Calculated properties

## full-Heusler Ni2HfSn (Fm-3m)
HSEsol results
Debye characteristic temperature: 328 K
observed: Debye temperature = 280 K (calorimetric, low-temperature specific heat)